Computed values

Formula	Symmetry	Case	Method	Remark	Result	experiment
In6WO12	R-3	-	HSE06 hybrid DFT	-	computed E_gap 3.7 eV	-
Ba2In6Cd	P-3m1	-	HSE06 hybrid DFT	-	average volume per atom 30 Å^3/atom	-
mercury tungstate	No. 88	-	HSE06 hybrid DFT	-	computed smallest valence-to-conduction band gap at the same k-point 3.527 eV	-
CdPbO3	R-3	-	DFT (PBEsol)	-	E_f -1.0 eV atom⁻¹	-
CsKIn2F6	No. 146	-	r2SCAN meta-GGA	-	orientationally averaged effective hole mass (harmonic average) 1.851 m_e	-
Ge4Si7C	No. 156	+1.5% biaxial strain in the (0001) plane	DFT-LDA	-	strain energy Es 5.345 meV per atom; half-trace of the in-plane stress tensor (compression negative) 2.980 GPa	-
RuCu3Al5	No. 119	-2.4% uniaxial strain along [100]	PET-OMat-S (machine-learned potential)	-	strain energy Es 1.403 meV per atom; uniaxial normal stress (compression negative) -1.105 GPa	-
RhLi7	No. 225	-	RPA@r²SCAN	doubtful: it includes the strain energy of another functional's geometry	E_f 0.0 eV atom⁻¹	-
Zn4SSe2Te	Pmm2	at 2 GPa	DFT (PBEsol)	-	lowest zone-center optical phonon frequency (negative if imaginary) 54.12 cm^-1	-
SrCr2O5	No. 11	on the lattice of SrV2O5	HISS	doubtful	magnetic moment 0.0 Bohr magnetons per atom	-
VPtAl	No. 194	-	DFT-LDA	doubtful: it includes the strain energy of another functional's geometry	E_f -0.5 eV atom⁻¹	-
CsRbNbCl4Br2	No. 119	-3% uniaxial strain along [001]	DFT (PBEsol)	-	average volume per atom 30 Å^3/atom	-
La2Li3AlPb4	No. 115	-	HSE06 hybrid DFT	doubtful: it includes the strain energy of another functional's geometry	E_f -0.5 eV atom⁻¹	-
Pb4ZnS4Se	No. 160	-	DFT (PBEsol)	-	average volume per atom 24 Å^3/atom	-
TiBi2FeO6	R3	-	MACE-MPA-0 (machine-learned potential)	-	K0 93 GPa	-
Sc6AlGaO	No. 119	-	DFT (PBEsol)	-	density of states N(E) averaged over approximately EF ± 0.4 eV 0.957 states/eV per atom	-
SnSi3C2Ge2	No. 8	-	PET-OMat-S (machine-learned potential)	-	E_f 0.3 eV atom⁻¹	-
Ta3Ag	No. 65	at 8 GPa	MGGAC	-	density of states N(E) averaged over approximately EF ± 0.2 eV 0.754 states/eV per atom; average electron speed at the Fermi level 4.205 10⁵ m/s	-
CsAgPtF6	P312	-	DFT (PBEsol)	-	computed E_gap 2.1 eV	-
VCrC	No. 162	on the lattice of VCrN	r2SCAN meta-GGA	-	density of states N(E) averaged over approximately EF ± 0.4 eV 0.655 states/eV per atom	-
CeNiCd	P-62m	-	r2SCAN meta-GGA	-	density of states N(E) averaged over approximately EF ± 0.2 eV 1.355 states/eV per atom	-
Heusler Co2FeSi	-	+1.8% shear strain between [001] and [110]	DFT (PBEsol)	-	average electron speed at the Fermi level 2.049 10⁵ m/s; spin polarization near the Fermi level -70.77 %; largest single-site spin moment (m_max) 2.666 μ_B; strain energy Es 1.595 meV per atom; stress in shear 2.631 GPa	unstrained Co2FeSi (L2_1 full Heusler, Fm-3m): ordered moment = 2.6 μB (for Fe, 300 K, XMCD at L2)
Ba2SrCaSe3S	No. 12	C2/m order with 42% unlike pairs	SevenNet-l3i5 (machine-learned potential)	-	configurational energy (Pm ordering taken as zero) -0.055 meV per atom	-
HfCoGe	No. 62	-	AM05	-	computed E_gap 0.0 eV	-